{"formula": "tetragonal PbTiO3", "sg": "P4mm, no. 99", "case": "+1.5% uniaxial strain along [110]", "xc": "GW (G₀W₀@LDA)", "computed band gap [eV]": 3.5}
{"formula": "NbWMoS6", "sg": "Cm, no. 8", "case": "+3% biaxial strain in the (010) plane", "xc": "GFN1-xTB (tight binding)", "computed band gap [eV]": 0.0}
{"formula": "Cu2O", "sg": "Pn-3m", "xc": "GW (G₀W₀@PBE)", "remark": "doubtful: the result may have an error that comes from the set-up or the analysis", "computed band gap [eV]": 0.8, "experimental value": "band gap 2.17 eV (cuprite)"}
{"formula": "Sc8InGaAl2N12", "sg": "P-1", "case": "-4.5% biaxial strain in the (001) plane", "xc": "HSE06", "computed band gap [eV]": 1.6}
{"formula": "MgCdSn2Se4", "sg": "Cmmm", "case": "-1.6% uniaxial strain along [001]", "xc": "PBE", "computed band gap [eV]": 0.0}
{"formula": "Cs2Zn3N2S", "sg": "P6/mmm", "xc": "HSE06@PBE", "computed band gap [eV]": 1.0}
{"formula": "double perovskite Cs2InBiBr6", "sg": "Fm-3m, no. 225", "xc": "PBE", "computed band gap [eV]": 0.6}
{"formula": "ordered Hf0.25Ti0.75O2", "sg": "P2/m, no. 10", "case": "-1.2% biaxial strain in the (001) plane", "xc": "RPBE", "computed band gap [eV]": 2.0}
{"formula": "Hg2Zn2SeTe3", "sg": "Pm, no. 6", "case": "-2% biaxial strain in the (001) plane", "xc": "PBE+D4", "computed band gap [eV]": 0.0}
{"formula": "InGaAl2O6", "sg": "Cm", "xc": "HSE06@PBE", "computed band gap [eV]": 4.5}
{"formula": "fluorite CdF2", "sg": "Fm-3m, no. 225", "case": "on the lattice of CaF2", "xc": "HSE06@PBE", "computed band gap [eV]": 5.0, "experimental value": "unstrained CdF2 (cubic fluorite, Fm-3m): band gap 8.0 eV"}
{"formula": "Na3As", "sg": "P63/mmc, no. 194", "xc": "PBE0", "computed band gap [eV]": 1.4}
{"formula": "RbBr", "sg": "Pm-3m, no. 221", "case": "-1% biaxial strain in the (001) plane", "xc": "optB88-vdW", "computed band gap [eV]": 4.2, "experimental value": "unstrained RbBr (Fm-3m): band gap 7.7 eV (single crystal)"}
{"formula": "ordered InSe0.75S0.25", "sg": "P3m1, no. 156", "xc": "rev-vdW-DF2", "computed band gap [eV]": 0.3}
{"formula": "ordered Sn0.5Ge0.5Se", "sg": "Cmc21, no. 36", "xc": "HSE06", "remark": "doubtful: the step to a band edge, which was taken from another method's bands, may not hold here", "computed band gap [eV]": 0.4}
{"formula": "CsPbBr2Cl", "sg": "P4/mmm", "xc": "PBEsol0", "computed band gap [eV]": 3.2, "experimental value": "CsPbBr2Cl (alloy, Pnma): band gap 2.59 eV"}